According to HSE06, nickel silicide (Ni5Si) [C2/m] has an electronic density of states near the Fermi level (within about 0.4 eV) of 0.313 states/eV per atom, a spin polarization around the Fermi energy of -17.41 % and a largest local spin magnetic moment μ_spin of 0.941 μ_B. At the PBEsol level, Ga5N2As2Sb [R3m] (+2% biaxial strain in the (0001) plane) shows an energy difference ΔE with respect to the unstrained lattice of 6.970 meV/atom and an average in-plane stress (tensile positive) of 2.920 GPa. At the PBEsol level, ordered MgZn0.5Cd0.5In [P-4m2] (remark: doubtful: the cell and its end members may not have kept one structure) shows a mixing energy relative to MgZnIn and MgCdIn in the F-43m structure of -1.290 meV/atom. At the r2SCAN level, cesium lithium mercury selenide (CsLiHgSe2) [I-4m2] shows a theoretical minimum direct band gap of 1.293 eV. According to revTPSS, Au3NbSe2STe [Cm] (remark: doubtful: it includes the strain energy of another functional's geometry) has a mixing energy relative to Au3NbSe3Te and Au3NbS3Te in the R3m structure of -1.342 meV/atom. At the r2SCAN level, CdHgSeTe [R3m] (+1% biaxial strain in the (0001) plane) shows a cell volume per atom of 32.6 Å³ per atom. When unstrained ZnS (2H, P63mc) is measured, the band gap is 3.91 eV (2 K, gap at Gamma). According to LDA, wurtzite zinc sulfide [P6_3mc] (+2.4% strain along [11-20], no Poisson relaxation) has a theoretical minimum direct band gap of 1.829 eV. In experiments on unstrained RuAl (Pm-3m), the resistivity is 14.3 μΩ cm (polycrystal, 300 K, van der Pauw). At the PBEsol level, B2 ruthenium aluminide (-1.2% [001] uniaxial strain) shows an electron-phonon resistivity at 300 K of 6.5 uOhm cm. At the LDA level, Pd3Ir3GeSi2 [P-6] shows a theoretical E_g of 0.00 eV. According to PBEsol, B5P3AsSb [R3m] (remark: doubtful: the gap is so narrow that the bands may be crossed or inverted) has a theoretical minimum direct band gap of 1.675 eV. At the HSE12 level, sodium zinc gallium oxide (NaZn2GaO4) [I-42m] (+2% (110) biaxial strain, out-of-plane dimension fixed) shows a theoretical E_g of 3.72 eV. At the mBEEF level, GeSi3 [P3m1] (+2.4% biaxial strain in the (0001) plane, other dimensions held) (remark: doubtful: the cells may differ in a second way, such as a distortion that only some of them made, so their differences needn't come from the stated change) shows a theoretical E_g of 0.89 eV. At the PBEsol level, Ga2SSe2 [Imm2] (remark: doubtful) shows a hole conductivity effective mass (directional harmonic mean) of 1.016 m_0. Experiment gives CaIn2P2 (P63/mmc) a volume of 24.39 Å³/atom (90 K, diffraction). According to PET-OMat-S (machine-learned potential), calcium indium phosphide (CaIn2P2) [R-3m] has a cell volume per atom of 25.3 Å³ per atom. According to PBEsol, PoO2 [Fm-3m] (+3% biaxial strain in the (001) plane, other dimensions held) (remark: without LO-TO splitting) has a highest Γ-point phonon frequency of 435 cm^-1. At the r2SCAN level, VHfCN [P4/nmm] shows an electronic density of states near the Fermi level (within about 0.2 eV) of 0.406 states/eV per atom. According to GAM, Mg2ZnBN3 [P6_3/mmc] has a C13 of 46.57 GPa, a C33 of 235.7 GPa, a C44 of 34.36 GPa, a ν_VRH of 0.295, a polycrystalline longitudinal elastic wave velocity v_l of 7.330 km/s and a polycrystalline shear wave velocity of 3.956 km/s. As measured, LuVO4 (I41/amd) has a density of 6.23 g/cm³ (zircon type) and a = 7.026, c = 6.231 Å (zircon). According to r2SCAN, zircon lutetium orthovanadate has a density ρ of 6.248 g/cm^3, a mean nearest-neighbour (NN) spacing of 1.800 Å, an a of 7.033 Å, a cell length c of 6.230 Å and a mean interatomic distance between lutetium and its 8 nearest neighbouring atoms of 2.331 Å. At the HSE06 level, intermetallic Ta5Bi [Cmmm] shows an electronic density of states near the Fermi level (within about 0.4 eV) of 0.501 states/eV per atom and a highest Γ-point phonon frequency of the simulation cell of 192.6 cm^-1. According to PET-MAD-S 1.6 (machine-learned potential), niobium molybdenum nitride (Nb2Mo3N5) [P-6m2] has a heat of formation of -0.79 eV/atom. At the LDA level, SrCaNBr [P-3m1] (fixed SrCaNI cell) shows a theoretical E_g of 1.99 eV. According to AFQMC, sodium disulfide (NaS) [P-1] has a cohesive energy of 3.041 eV/atom. According to PBEsol+D3(BJ), Ba6Se3TeS2 [C2/m] has a theoretical E_g of 1.74 eV. At the r2SCAN level, ordered Mg0.75Zn0.25Te [P-43m] (+4.5% (111) biaxial strain, out-of-plane dimension fixed) shows a lowest q = 0 optical phonon frequency ν_opt (minus sign if imaginary) of 64.38 cm^-1, a direction-averaged optical dielectric constant of 5.594 and a long-wavelength index of refraction (isotropic average) of 2.365. According to r2SCAN50, BaSr2NiS4 [C2/c] (remark: not the ground state) has a cell volume per atom of 26.5 Å³ per atom. According to HSEsol, tin zirconium bromide (SnZrBr6) [R-3] has a theoretical E_g of 2.38 eV. According to PET-OMAD-S (machine-learned potential), mercury tin selenide (HgSnSe) [Cmme] (P = 6 GPa) has a cell volume per atom of 22.9 Å³ per atom. According to SevenNet-0 (machine-learned potential), intermetallic Pt7Ni2 [P-31m] (+2.4% (11-20) biaxial strain, out-of-plane dimension fixed) has a lowest q = 0 optical phonon frequency ν_opt (minus sign if imaginary) of 39.42 cm^-1. At the r2SCAN level, ordered Ge0.5Sn0.5O2 [Cmmm] shows a G_H of 118.9 GPa, an isotropic Young's modulus in the Voigt–Reuss–Hill (VRH) scheme of 304.3 GPa, a ν_VRH of 0.280, a polycrystalline longitudinal elastic wave velocity v_l of 7.680 km/s and a polycrystalline shear wave velocity of 4.246 km/s. At the HSE03+SOC level, intermetallic Ba4CuZn [P4/mmm] (fixed Ba4AgZn cell) shows an electronic density of states near the Fermi level (within about 0.2 eV) of 1.144 states/eV per atom. According to HISS, LaBr2Cl [Cmcm] has a bulk elastic modulus of 11 GPa. At the PBEsol level, Zr3InN [Pmmm] shows a theoretical E_g of 0.00 eV.